YBe2B4O8(BO3) (Pna21): calculated and measured properties

### Volume
| source | value | notes |
|---|---|---|
| r²SCAN | 9.72 Å³/atom | calculated |
| experiment | 9.71 Å³/atom | 293 K, diffraction |